{"compound": "CaPb2O5", "space_group": "C2/c", "method": "r²SCAN", "volume [Å³ per atom]": 15.5}
{"compound": "CaMn2NbO6", "space_group": "P1", "method": "GGA-PBEsol", "net magnetic moment [μB per atom]": 0.10}
{"compound": "HfZrSn2Se2Te6", "space_group": "Pm", "system": "on the lattice of HfZrTi2Se2Te6", "method": "HSE", "theoretical band gap [eV]": 0.00}
{"compound": "Y4Li4Se3STe4", "space_group": "Pm", "method": "r²SCAN", "volume [Å³ per atom]": 26.4}
{"compound": "Np", "space_group": "P4/nmm", "system": "+2% biaxial strain in the (001) plane", "method": "r²SCAN", "volume [Å³ per atom]": 18.5, "measured": "unstrained Np (Pnma): volume 19.22 Å³/atom (diffraction)"}
{"compound": "Zn2Ga2S2Se3", "space_group": "P-3m1", "method": "DFT-LDA", "hole mass (harmonic mean over directions) [m_e]": 0.428}
{"compound": "Ti3ZrO", "space_group": "Pm-3m", "method": "DFT-LDA", "density of states within about 0.2 eV of the Fermi level [states/eV per atom]": 0.836, "shear modulus (Hill average) [GPa]": 68.50, "Young's modulus (Hill average) [GPa]": 180.1, "elastic constant C11 [GPa]": 229.6, "elastic constant C12 [GPa]": 128.2, "elastic constant C44 [GPa]": 83.85}
{"compound": "MoPd7Pt", "space_group": "Imm2", "method": "PET-OMat-S (machine-learned potential)", "formation energy [eV per atom]": -0.14}
{"compound": "YSc3Sb3Te", "space_group": "Imma", "method": "PET-OMat-S (machine-learned potential)", "volume [Å³ per atom]": 26.8}
{"compound": "WFe2Zn", "space_group": "P4/mmm", "method": "PBEsol+SOC", "density of states within about 0.2 eV of the Fermi level [states/eV per atom]": 0.976, "largest spin moment on one atom [μB]": 1.380, "largest orbital moment on one atom, in size [μB]": 0.082}
{"compound": "La6BiSbO6", "space_group": "Cm", "method": "HSE", "theoretical smallest direct gap [eV]": 1.320}
{"compound": "PH3", "space_group": "Ama2", "method": "rev-vdW-DF2", "remark": "doubtful", "theoretical smallest direct gap [eV]": 4.338}
{"compound": "CrV2CN2", "space_group": "I4/mmm", "method": "PET-OMat-S (machine-learned potential)", "remark": "not the ground state", "bulk modulus [GPa]": 265}
{"compound": "Mo3TaC2N2", "space_group": "R-3m", "method": "PET-OMat-S (machine-learned potential)", "volume [Å³ per atom]": 10.5}
{"compound": "CuIrBr6", "space_group": "C2/m", "system": "on the lattice of CuIrCl6", "method": "optPBE-vdW", "density of states within about 0.2 eV of the Fermi level [states/eV per atom]": 0.778}
{"compound": "AuNiPd2", "space_group": "P3m1", "method": "GGA-PBEsol", "density of states within about 0.2 eV of the Fermi level [states/eV per atom]": 1.374, "mean Fermi velocity [10⁵ m/s]": 2.357, "spin polarisation near the Fermi level [%]": -62.89, "largest spin moment on one atom [μB]": 0.761}
{"compound": "InGa2", "space_group": "I4/mmm", "system": "+3% uniaxial strain along [100]", "method": "PET-MAD-S 1.6 (machine-learned potential)", "volume [Å³ per atom]": 20.7}
{"compound": "LiBa2RuO6", "space_group": "Fm-3m", "method": "GGA-PBEsol", "density of states within about 0.2 eV of the Fermi level [states/eV per atom]": 0.537, "shear modulus (Hill average) [GPa]": 49.81, "Young's modulus (Hill average) [GPa]": 127.6, "Poisson's ratio (Hill average)": 0.281, "longitudinal speed of sound in a polycrystal [km/s]": 5.111, "transverse speed of sound in a polycrystal [km/s]": 2.822}
{"compound": "Fe5CoGa2", "space_group": "Pbam", "system": "-0.5% uniaxial strain along [100]", "method": "GGA-PBEsol", "density of states within about 0.4 eV of the Fermi level [states/eV per atom]": 0.755, "spin polarisation near the Fermi level [%]": -50.69, "largest spin moment on one atom [μB]": 2.398, "energy relative to the unstrained cell [meV/atom]": 0.145, "uniaxial stress, positive in tension [GPa]": -0.852}
{"compound": "Ta2Mn", "space_group": "I4/mmm", "method": "AM05", "density of states within about 0.2 eV of the Fermi level [states/eV per atom]": 0.392, "mean Fermi velocity [10⁵ m/s]": 6.184}
{"compound": "chalcopyrite CuAlSe2", "system": "+0.5% uniaxial strain along [001]", "method": "SevenNet-l3i5 (machine-learned potential)", "energy relative to the unstrained cell [meV/atom]": 0.079, "uniaxial stress, positive in tension [GPa]": 0.220}
{"compound": "InSbS2", "space_group": "C2/m", "system": "on the lattice of InSbSe2", "method": "HSE", "mean distance to the nearest neighbour [Å]": 2.536, "mean distance from the S site to its 4 nearest neighbours [Å]": 2.787}
{"compound": "Ti5Ta", "space_group": "P-62m", "system": "-2.4% uniaxial strain along [0001]", "method": "HSE12s", "density of states within about 0.2 eV of the Fermi level [states/eV per atom]": 0.937, "energy relative to the unstrained cell [meV/atom]": 7.039, "uniaxial stress, positive in tension [GPa]": -5.353}
{"compound": "MoGe", "space_group": "Pnma", "method": "rMS-RPBEl", "density of states within about 0.2 eV of the Fermi level [states/eV per atom]": 0.307}